Calculated properties

## B₄MoY [P6/mmm, no. 191]
PET-OMat-S (machine-learned potential) results
volume: 10.1 Å³ per atom
experiment: B4MoY (Pbam): volume 10.51 Å³/atom (diffraction)

## KAlS2 [R-3m]
DFT (PBEsol) results
static dielectric constant: 10.8

## BaNi₂O₇Sn₂ [I4/mmm, no. 139]
DFT (r2SCAN) results
remark: not the ground state
lowest optical phonon at the zone centre (negative if imaginary): 106.6 cm⁻¹

## LaMg₂O₆Ta [C2/m, no. 12]
hybrid DFT (HSE06) results
calculated smallest direct gap: 4.685 eV

## Ta2NbHfN4 [Pmm2]
PET-OMat-S (machine-learned potential) results
remark: without LO-TO splitting
highest zone-center phonon: 589 cm⁻¹

## AlPtW₆ [Pm3̄, no. 200]
AM05 results
formation energy: -0.08 eV per atom

## ordered AlP₀.₈₇₅As₀.₁₂₅ [R3m, no. 160]
DFT (LDA) results
electron effective mass: 0.32 electron masses

## Al₂CuTi [P4/mmm, no. 123]
DFT (PBEsol) results
volume: 14.3 Å³ per atom

## ScSn₄Y₂Zr [Cm, no. 8]
DFT (r2SCAN) results
formation energy: -0.71 eV per atom

## Sn5SSe2Te2 [R3m]
DFT (PBEsol) results
density: 6.267 g/cm³
mean distance to the nearest neighbour: 2.983 Å
lattice constant a: 4.278 Å
lattice constant c: 52.10 Å
mean distance from the Sn site to its 6 nearest neighbours: 3.022 Å

## ordered ZnSe₀.₅Te₀.₅ [P3m1, no. 156]
Stillinger-Weber (force field) results
volume: 25.6 Å³ per atom

## InPS₄ [I4̄, no. 82]
DD-r2SCANH results
calculated smallest direct gap: 4.123 eV
experiment: band gap 3.44 eV